First-principles data

With DFT (PBEsol), we obtain for tetragonal Pt$_{3}$FePdNi$_{3}$ (P4mm) a V/N of 12.9 Å^3/atom.

Calculations on Ir2PtNi (P4/mmm) with optB88-vdW (remark: doubtful: it includes the strain energy of another functional's geometry) yield a ΔE relative to I$\bar{4}$m2 of 69.46 meV/atom.

Calculations on tetragonal KTlCl$_{4}$ (I4$_{1}$/a) (+1.5% biaxial strain in the (100) plane) with DFT (PBEsol) yield an elastic strain energy of 0.501 meV/atom and a mean in-plane stress (negative in compression) of 0.236 GPa.

Calculations on HfZr2Pt4Bi4 (Ama2) with revTPSS (remark: doubtful: it includes the strain energy of another functional's geometry) yield an energy per atom referenced to the I$\bar{4}$2m atomic arrangement of 4.607 meV/atom.

With PET-OMat-S (machine-learned potential), we obtain for tetragonal AlFeNi$_{2}$C (P4/mmm) a B$_{0}$ of 208 GPa.

With HSE06 hybrid DFT, we obtain for orthorhombic InSb (Cmcm) (+1.5% shear strain between [010] and [100]) an electronic density of states near the Fermi level (within about 0.4 eV) of 0.324 states/eV per atom.

Calculations on cubic Sc$_{2}$AsSb (Fd$\bar{3}$m) with HSE06 hybrid DFT (remark: doubtful: it includes the strain energy of another functional's geometry) yield a formation energy of -1.35 eV per atom.

Calculations on FeAlGe (P4/nmm) with r²SCAN+SOC yield an electronic density of states near the Fermi level (within about 0.2 eV) of 0.518 states/eV per atom.

Calculations on TiRuNi3Al3 (Amm2) (+0.8% uniaxial strain along [100]) with HSE06 hybrid DFT yield a calculated energy band gap of 0.00 eV.

With DFT-LDA, we obtain for trigonal LiCaLuF$_{6}$ (P3) a calculated energy band gap of 7.59 eV.

With r2SCAN meta-GGA, we obtain for rhombohedral Ga$_{2}$Al$_{5}$P$_{7}$ (R3m) (-2% uniaxial strain along [11-20]) a calculated lowest direct band-gap energy E$_{dir}$ of 2.449 eV.

With rev-vdW-DF2, we obtain for trigonal Ge$_{2}$Te$_{3}$ (P$\bar{3}$1m) (+1.5% uniaxial strain along [0001], other dimensions held) an electronic density of states near the Fermi level (within about 0.2 eV) of 0.448 states/eV per atom, an elastic strain energy of 0.655 meV/atom and an axial stress under uniaxial loading (tensile positive) of 0.502 GPa.

With PBEsol+SOC, we obtain for tetragonal LaAgAuGa$_{2}$ (P4/nmm) a calculated energy band gap of 0.00 eV.

Calculations on orthorhombic Y$_{2}$ScInN$_{4}$ (Pmm2) with revTPSS (remark: doubtful: it includes the strain energy of another functional's geometry) yield a formation energy of -1.32 eV per atom.

With r2SCAN meta-GGA, we obtain for rhombohedral HgCdSeTe (R3m) (remark: without LO-TO splitting) a highest phonon wavenumber at q = 0 (without LO–TO splitting) of 173 cm^-1.

With DFT (PBEsol), we obtain for AlAg3Cu4 (Pmm2) an electronic density of states near the Fermi level (within about 0.2 eV) of 0.278 states/eV per atom.

With rev-vdW-DF2, we obtain for trigonal Ga$_{6}$Al$_{2}$Se$_{5}$S$_{3}$ (P3m1) a V/N of 23.7 Å^3/atom.

With MACE-MPA-0 (machine-learned potential), we obtain for Ba2CoZnO2S2 (P3m1) (+1.2% biaxial strain in the (0001) plane) a V/N of 22.3 Å^3/atom.

Calculations on hexagonal CoPd$_{5}$ (P$\bar{6}$2m) (spins parallel) with TM yield a net magnetic moment μ of 0.66 μB per atom.

With r2SCAN meta-GGA, we obtain for orthorhombic Sc$_{2}$VAsO$_{8}$ (Amm2) (+2.25% biaxial strain in the (001) plane, other dimensions held) a photon energy at which the absorption coefficient reaches 10 μm⁻¹ of 4.050 eV, a 589 nm reflectivity of 12.48 %, a 589 nm refractive index of 2.092, a k at 589 nm of 0.000, a 193 nm refractive index of 2.093 and a k at 193 nm of 0.988.

With r2SCAN meta-GGA, we obtain for tetragonal InAlPSb (P$\bar{4}$m2) (on the lattice of GaAlPSb) an elastic tensor component C$_{33}$ of 121.5 GPa, an elastic tensor component C$_{44}$ of 37.10 GPa, a ν$_{VRH}$ of 0.356, a longitudinal wave speed c$_{L}$ in a polycrystal of 5.245 km/s, a S-wave velocity of the polycrystalline material of 2.481 km/s and a Debye temperature from elastic wave velocities of 286.1 K.

With HSE06+D3, we obtain for hexagonal Rn (P6$_{3}$/mmc) an elastic tensor component C$_{13}$ of 0.80 GPa, an elastic tensor component C$_{33}$ of 3.60 GPa, an elastic tensor component C$_{44}$ of 0.81 GPa and a ν$_{VRH}$ of 0.260.

Calculations on triclinic CH$_{3}$N$_{3}$O$_{2}$Se (P$\bar{1}$) (on the lattice of CH3N3O2S) with HISS (remark: doubtful) yield a directional harmonic mean hole mass ⟨1/m$_{h}$*⟩⁻¹ of 3.096 m_0.

With PBEsol+D3(BJ), we obtain for tetragonal BeCd$_{2}$S$_{2}$Se (I4mm) (remark: doubtful: it includes the strain energy of another functional's geometry) a formation energy of -0.43 eV per atom.

Calculations on rhombohedral FeAu (R$\bar{3}$m) (no spin) with WC yield a V/N of 14.0 Å^3/atom.

With DFT (PBEsol), we obtain for monoclinic La$_{2}$TaNbN$_{4}$O$_{2}$ (Pm) (on the lattice of Y2TaNbN4O2) a calculated energy band gap of 1.96 eV.

Calculations on monoclinic HgGeTe (C2/m) with DFT (PBEsol) yield a formation energy of 0.04 eV per atom.

With TM, we obtain for NaCu2VS4 (P-42m) (+2.4% uniaxial strain along [110], other dimensions held) (remark: doubtful) a directional harmonic mean hole mass ⟨1/m$_{h}$*⟩⁻¹ of 0.863 m_0.

Calculations on tetragonal Sr$_{2}$Au$_{4}$AgSn$_{3}$ (P$\bar{4}$m2) with r2SCAN meta-GGA yield a formation energy of -0.56 eV per atom.

With MACE-MPA-0 (machine-learned potential), we obtain for corundum-type V$_{2}$O$_{3}$ (-0.5% biaxial strain in the (11-20) plane) a V/N of 10.6 Å^3/atom. In the lab, unstrained V2O3 (R-3c) shows a volume of 9.88 Å³/atom (diffraction).

With DFT (PBEsol), we obtain for LiNbFeSn (F-43m) a formation energy of -0.27 eV per atom.

Calculations on VCoNiSi3 (R3m) (+1.5% uniaxial strain along [1-100]) with DFT (PBEsol) yield a calculated energy band gap of 0.00 eV.